Calculated properties

According to GGA-PBEsol, B₂NP [R3m] ((0001) in-plane biaxial strain of -0.75%) has an atomic volume of 8.6 Å^3/atom.
According to r²SCAN, Sc4SbGaN2 [P-6m2] has an atomic volume of 16.3 Å^3/atom.
According to EAM (force field), ZrFe₃Co₂ [Imm2] has an atomic volume of 12.6 Å^3/atom.
At the r²SCAN level, Cd2Hg2SeS2Te [Pm] (+1% uniaxial strain along [010]) shows an atomic volume of 28.9 Å^3/atom.
At the HSE level, Ba2Zn2As2O [I4/mmm] shows an atomic volume of 23.4 Å^3/atom.
According to r²SCAN, Rb₂TlInO₄ [P2/m] ((010) in-plane biaxial strain of -1%) has an atomic volume of 16.0 Å^3/atom.
According to HSE, B₂PSb [C2/m] has an atomic volume of 12.7 Å^3/atom.
At the GGA-PBEsol level, Ga₃AlP₂As₂ [P3m1] shows an atomic volume of 21.4 Å^3/atom.
At the SCAN+rVV10 level, SbSeBr [P63mc] shows an atomic volume of 29.9 Å^3/atom.
At the PET-OMAD-S (machine-learned potential) level, LaAlSeS [Pm] ((001) in-plane biaxial strain of -1.6%) shows an atomic volume of 22.7 Å^3/atom.
At the HSE level, BaPt₄Cd [F4̄3m] ((001) in-plane biaxial strain of -2%) shows an atomic volume of 19.1 Å^3/atom.
At the HSE12 level, C11b Cr₂Al shows an atomic volume of 12.1 Å^3/atom.
According to PET-OMat-S (machine-learned potential), PbCdSn2Te4 [P2/m] (-0.8% uniaxial strain along [001]) has an atomic volume of 32.5 Å^3/atom.
At the rVV10 level, AlGaS₂F₂ [Pm] shows an atomic volume of 19.5 Å^3/atom.
At the GGA-PBEsol level, Na3TeF [Pm-3m] shows an atomic volume of 20.4 Å^3/atom.
At the GGA-PBEsol level, Ti₂HfC₃ [Immm] shows an atomic volume of 10.7 Å^3/atom.
According to PET-OMAD-S (machine-learned potential), SrCa₂Mg₆N₆ [P3̄1m] has an atomic volume of 13.5 Å^3/atom.
According to GGA-PBEsol, In₂Ga₂S₅Se [C2] (ε_[100] = -1.5%, uniaxial) has an atomic volume of 20.4 Å^3/atom.
At the MS-B86bl level, Y₂SiSe [P4/mmm] shows an atomic volume of 24.7 Å^3/atom.
At the PBE0+SOC level, Zn₄SSe₃ [Cm] shows an atomic volume of 22.3 Å^3/atom.
According to PET-OMat-S (machine-learned potential), Ba₂SrCaS₄ [Cmmm] has an atomic volume of 30.0 Å^3/atom.
At the PET-OMAD-S (machine-learned potential) level, La₂S₃ [R3̄c] shows an atomic volume of 28.8 Å^3/atom. Experimentally, La2S3 (Pnma) has a volume of 25.78 Å³/atom (diffraction).
At the GGA-PBEsol level, HfSn₃O₈ [P4̄m2] shows an atomic volume of 13.8 Å^3/atom.
According to GGA-PBEsol, Zr₄Ta₄Si₃Ge [Amm2] (remark: doubtful: it relaxed to a cell whose proportions differ from the given one's by over 8%) has an atomic volume of 17.9 Å^3/atom.